PBE predicts that In3GaPSb3 in Pmm2 (+2.4% uniaxial strain along [001]) has an atomic volume of 32.5 Å³/atom. r²SCAN gives cubic perovskite CsCaBr3 in Pm-3m an atomic volume of 37.3 Å³/atom. EAM (force field) predicts that rhombohedral PdAu in #166 (+1.2% biaxial strain in the (10-10) plane) has an atomic volume of 16.0 Å³/atom. MACE-MPA-0 (machine-learned potential) predicts that rhombohedral CdB$_2$HfO$_6$ in #148 (+1.6% biaxial strain in the (0001) plane) has an atomic volume of 11.4 Å³/atom. PET-OMAD-S (machine-learned potential) predicts that monoclinic ordered In$_{0.2}$Al$_{0.8}$P$_{0.5}$Sb$_{0.5}$ in #8 (+1.5% uniaxial strain along [010]) has an atomic volume of 25.4 Å³/atom. CHGNet 0.3.0 (machine-learned potential) gives orthorhombic SiO$_2$ in #74 an atomic volume of 19.0 Å³/atom. When SiO2 (P3121) is measured, the volume is 12.58 Å³/atom (diffraction). PET-OMAD-S (machine-learned potential) predicts that CuGa in Pm-3m has an atomic volume of 13.4 Å³/atom. vdW-DF-cx predicts that orthorhombic CdZnSnO$_4$ in #51 (+0.8% biaxial strain in the (001) plane) has an atomic volume of 13.2 Å³/atom. PBE gives orthorhombic PbSi$_2$Ge$_3$ in #21 (-3% biaxial strain in the (010) plane) an atomic volume of 24.2 Å³/atom. PBE predicts that rhombohedral MnSe in #166 (-2% biaxial strain in the (0001) plane) has an atomic volume of 19.2 Å³/atom. As measured, unstrained MnSe (P63mc) has a volume of 24.70 Å³/atom (diffraction). SCAN gives hexagonal KSr$_2$AsI$_2$ in #187 an atomic volume of 38.1 Å³/atom. r²SCAN gives orthorhombic Sc$_2$In$_3$AlN$_6$ in #69 (Fmmm order with 50% unlike pairs) an atomic volume of 11.6 Å³/atom.